formula	space group	method	remark	result	observed
Al3GaZn2Co2	C2/m	DFT (PBE)	-	calculated density 5.40 g cm⁻³; E_hull (compound itself excluded from the hull) 32 meV per atom; atomisation energy per atom 3.45 eV atom⁻¹; electronic density of states at the Fermi level N(EF) 0.24 per eV per atom	-
KNbB2O6	R-3	r2SCAN meta-GGA	-	volume 12.5 Å³ per atom	-
Sr3MoO6	P-1	r2SCAN meta-GGA	-	volume 14.7 Å³ per atom	-
Cs2Fe2WO7	C2	DFT (PBE)	-	magnetization M 0.00 μB/atom	-
Mn2GeO6	P42/mnm	r2SCAN meta-GGA	-	calculated density 5.56 g cm⁻³; atomisation energy per atom 4.98 eV atom⁻¹	-
Gd2ONF	P2/m	r2SCAN meta-GGA	-	calculated density 8.31 g cm⁻³; E_hull (compound itself excluded from the hull) 103 meV per atom; atomisation energy per atom 6.38 eV atom⁻¹	-
Mn2CaF6	Pmn2_1	r2SCAN+U	-	magnetization M 0.00 μB/atom	-
Yb3P2O8	R-3m	r2SCANh	-	computed minimum vertical gap between the valence and conduction bands 1.58 eV; calculated density 7.78 g cm⁻³; E_hull (compound itself excluded from the hull) 98 meV per atom	-
Mn4NaO8	F-43m	r2SCAN meta-GGA	-	computed band gap 0.00 eV	-
dilithium selenide	Pnma	r2SCAN meta-GGA	-	heat of formation -1.38 eV atom⁻¹	Li2Se (Fm-3m): formation enthalpy = -401.8 kJ/mol
W2KrTe4	P-3m1	r2SCAN meta-GGA	-	volume 29.7 Å³ per atom	-
Ti5NiNa2O12	Pm	r2SCAN+rVV10	-	magnetization M 0.00 μB/atom	-
silver metaantimonate	Im-3	r2SCAN meta-GGA	-	calculated density 7.70 g cm⁻³; E_hull (compound itself excluded from the hull) 104 meV per atom; atomisation energy per atom 3.83 eV atom⁻¹; electronic density of states at the Fermi level N(EF) 0.14 per eV per atom	-
rocksalt tin monotelluride	-	r2SCAN+rVV10	-	volume 31.7 Å³ per atom	volume = 31.45 Å³/atom (diffraction)
AlPO4	Cmcm	r2SCAN meta-GGA	-	magnetization M 0.00 μB/atom	-
Bi4Mg5Ba	P-3m1	r2SCAN meta-GGA	-	calculated density 5.85 g cm⁻³; E_hull (compound itself excluded from the hull) 11 meV per atom; atomisation energy per atom 2.52 eV atom⁻¹	-
GaTeCl	Pnnm	r2SCAN+D4	-	calculated density 4.44 g cm⁻³; E_hull (compound itself excluded from the hull) -54 meV per atom	GaTeCl (phase not stated): density = 4.17 g/cm³
KFeO(TeO3)	P3	r2SCAN+rVV10	-	heat of formation -1.48 eV atom⁻¹	-
PaCI3	C2/m	r2SCAN+rVV10	the magnetic order is undecided	magnetization M 0.20 μB/atom	-
Li5OBr3	Imm2	DFT (PBE)	-	computed band gap 4.23 eV	-
FeMnP2O7	P1	r2SCAN+U	-	calculated density 3.79 g cm⁻³; E_hull (compound itself excluded from the hull) 2 meV per atom	-
InFeI4Br	P1	r2SCAN+U	-	maximum on-site magnetic moment 3.45 μ_B; volume magnetization μ0M 0.00 T; lowest energy among non-FM spin configurations, referenced to FM -1 meV per magnetic atom	-
NaVS2	Cm	r2SCAN+rVV10	-	magnetization M 0.50 μB/atom	-
BaSeF	Cmce	r2SCAN+rVV10	-	heat of formation -2.92 eV atom⁻¹	-